MACE-MPA-0 (machine-learned potential) predicts that La3Ti2N3O4 (I-4m2) (-1% uniaxial strain along [110]) has an E(ε) − E(0) of 0.994 meV per atom and a uniaxial stress (+ tensile, − compressive) of -2.367 GPa. HSE06+D3(BJ) predicts that cubic BiAlO3 has a theoretical minimum direct band gap of 2.943 eV. revTPSS gives InP (I4/mcm) a density of states within about 0.2 eV of the Fermi energy of 0.527 states/eV per atom. DFT-PBEsol predicts that In2Ga3AlAs6 (Cm) (-2% uniaxial strain along [100]) has a volume per atom of 24 Å3/atom. DFT-r2SCAN gives Ti7HfSi7Ge (Pm) (+1.5% (001) biaxial strain) a longest Ge bond length in the first coordination shell of 2.841 Å and a strain component in the direction normal to (001) of -0.768 %. PBE0@PBE gives Sn3SiO8 (P2/m) a theoretical VBM–CBM gap of 4.0 eV. SevenNet-l3i5 (machine-learned potential) predicts that Pd10YNa (P6/mmm) has a lowest optical-branch frequency at the BZ center (negative for an imaginary mode) of -28.21 1/cm. DFT (LDA) gives HfSn2GeSi2N8 (Pm) (+1.6% (001) biaxial strain) a longest Ge bond length in the first coordination shell of 1.907 Å and a strain component in the direction normal to (001) of -1.283 %. DFT-PBEsol predicts that Mg4GeSnO8 (P2/m) has a theoretical minimum direct band gap of 3.091 eV. GW (G0W0@PBE) gives BiNaS2 (R-3m) (at p = 4.5 GPa) a theoretical minimum direct band gap of 2.165 eV. In the lab, BiNaS2 (alloy, Fm-3m) shows a band gap of 1.4 eV (nanostructure, optical absorption). DFT (LDA) predicts that thortveitite-type Mn2P2O7 (+1% biaxial (100) strain at constant perpendicular cell length) has a mean NN distance of 1.643 Å, a shortest center-to-vertex distance in the Mn coordination polyhedron of 2.102 Å and a longest Mn bond length in the first coordination shell of 2.270 Å. vdW-DF2 gives NiPtSi (F-43m) (+3% biaxial (110) strain at constant perpendicular cell length) a density of states within about 0.2 eV of the Fermi energy of 0.534 states/eV per atom and an average band velocity magnitude at EF of 5.569 10⁵ m/s.